Computed values

According to HSE, a 2D form of SnAsTe3 (space group R3m) (2-layer slab) has a calculated band gap of 0.00 eV. At the r2SCAN+D4 level, a (001) slab of Ga3La (space group C2/m) (6.9-Å-thick slab) shows a calculated band gap of 0.00 eV. According to GGA-PBEsol, Ag2MgBa3 (space group P4/mmm) has a calculated band gap of 0.00 eV. According to HSE, the (311) surface of PtGe2 (space group Fm-3m) (9.0 Å film) has a calculated band gap of 0.00 eV. Experimentally, bulk PtGe2 (Pnnm) has a band gap of 0 eV (metallic, no gap). According to HISS, MgSn5Te6 (space group C2/m) has a calculated band gap of 0.56 eV. According to HSE, Cs2SiH6 (space group P-3m1) has a calculated band gap of 3.20 eV. At the PBEsol+DMFT level, PdCo5Mn4 (space group P4/mmm) shows a calculated band gap of 0.00 eV. According to rev-vdW-DF2, scheelite-type MoCaO4 has a calculated band gap of 3.37 eV. In experiments on MoCaO4 (I41/a), the band gap is 3.87 eV (powder, optical band gap). At the HSE level, a (11-20) slab of HgBeS2 (space group R3m) (3.7-Å-thick slab) shows a calculated band gap of 3.44 eV. At the HSE level, In2Sc3Se6 (space group C2/m) shows a calculated band gap of 0.00 eV. According to GGA-PBEsol, VTa5Si2 (space group P-4m2) has a calculated band gap of 0.00 eV. According to HSE, a (010) slab of Rb2HOCl (space group P2_1/m) (6.6-Å-thick slab) has a calculated band gap of 4.20 eV.